Simulation summary

AgNaH3 in I4/mmm by HSE06 hybrid DFT => mean atomic volume 11 A^3/atom
HfSi in Cmcm by DFT-LDA => mean atomic volume 16 A^3/atom; vs lab value: HfSi (Pnma): volume 16.97 Å³/atom (diffraction)
Ca2CuIn in P4/mmm by r²SCAN-L => mean atomic volume 25 A^3/atom
A15 IrV3, under uniaxial strain of +1.5% in the [001] direction by SevenNet-0 (machine-learned potential) => mean atomic volume 14 A^3/atom; vs lab value: unstrained IrV3 (Pm-3n): volume 13.70 Å³/atom (diffraction)
ZnBa2O3 in Cmc2_1 by DFT (PBEsol) => mean atomic volume 18 A^3/atom; vs lab value: ZnBa2O3 (C2/c): volume 17.36 Å³/atom (diffraction)
Al2GaP2Sb in I-4m2, +3% isotropic strain within the (001) plane by r2SCAN meta-GGA => mean atomic volume 24 A^3/atom
1T-TaTe2 in P-3m1 by SCAN+rVV10 => mean atomic volume 27 A^3/atom; vs lab value: TaTe2 (C2/m): volume 26.32 Å³/atom (diffraction)
α-SrSiO3, +3.6% isotropic strain within the (001) plane by r2SCAN meta-GGA => mean atomic volume 16 A^3/atom; vs lab value: unstrained SrSiO3 (C2/c): volume 14.92 Å³/atom (293 K, diffraction)